Computed values

Zr3GeO8 in P-43m by r2SCAN → cell volume per atom 10.8 Å³ per atom; vs expt.: Zr3GeO8 (I-42m): volume = 10.91 Å³/atom (diffraction)